{"compound": "zinc selenide (110) surface", "system": "thickness t = 16.2 Å", "method": "LDA+U", "ionization potential [eV]": 6.04, "experiment": "ionisation energy 6.82 eV ((110) face)"}